Calculated properties

r2SCAN+U gives Be₂MoF₆ (Amm2) a total magnetic moment per atom of 0.0 μB/atom.
DFT-HSE06 gives ZnS₂O₇ (zinc disulfate) (C2) a total magnetic moment per atom of 0.0 μB/atom.
DFT-r2SCAN gives Li5NiSb2 (P-6m2) (remark: the magnetic order is undecided) a total magnetic moment per atom of 0.1 μB/atom.
DFT-r2SCAN gives Nb₃W₁₇ (R3m) a total magnetic moment per atom of 0.0 μB/atom.
vdW-DF3-opt2 predicts that SrI₂ (strontium iodide) (Pbcn) has a total magnetic moment per atom of 0.0 μB/atom.
a learned potential, which relaxed it where DFT didn't predicts that CuCrPO₅ (C2/c) has a MLIP-optimized volume of 10.65 Å³ per atom, a formation energy after relaxation with a machine-learned potential only of -2.069 eV per atom and a MLIP hull distance at the MLIP-optimized geometry of 11 meV/atom.
DFT-HSE06 gives MgGeP2 (I-42d) a calculated energy gap of 2.1 eV. In the lab, MgGeP2 (sphalerite, F-43m) shows a band gap of 2.0 eV.
DFT-r2SCAN gives ZrNbZn6 (Fm-3m) a crystal density of 7.68 g cm⁻³, an energy of cohesion of 2.85 eV per atom and a N(E_F) of 0.603 per eV per atom.
r2SCAN+rVV10 gives Rb₂Y₂SnSe₅ (P2₁/m) an enthalpy of formation of -1.7 eV per atom.
DFT-r2SCAN predicts that PaCo₂Be₂ (I4/mmm) has an enthalpy of formation of -0.2 eV per atom.
DFT-r2SCAN gives U₇As₂N₁₀ (P3̄m1) a crystal density of 11.50 g cm⁻³, an energy of cohesion of 6.41 eV per atom and a N(E_F) of 0.55 per eV per atom.
DFT-r2SCAN predicts that Li₄SrAs₂ (R3̄m) has a crystal density of 3.28 g cm⁻³, an E_hull (compound itself excluded from the hull) of -13 meV/atom and an energy of cohesion of 2.98 eV per atom.
DFT-PBE gives ThFe₄P₁₂ (Im3̄) a mean atomic volume of 14 Å³ per atom. When ThFe4P12 (Im-3) is measured, the volume is 13.96 Å³/atom (diffraction).
r2SCAN+U predicts that VReBr₂Cl₄ (Cm) has a total magnetic moment per atom of 0.5 μB/atom.
PBEsol+DMFT at 600 K, paramagnetic gives LiNi₂O₄ (Fd3̄m) (double counting: following, kelvin: 600) a paramagnetic DMFT band gap of 0.0 eV, a m*/m_band (DMFT) of 1.7, a DMFT Sommerfeld coefficient per mole of formula units of 35.3 mJ/(mol K²), a largest long-lived local moment along one axis in paramagnetic DMFT of 0.5 μ_B and a largest unscreened (instantaneous) local moment along one axis within DMFT of 1.27 μ_B.
DFT-r2SCAN gives NaBaSb (F4̄3m) a total magnetic moment per atom of 0.0 μB/atom.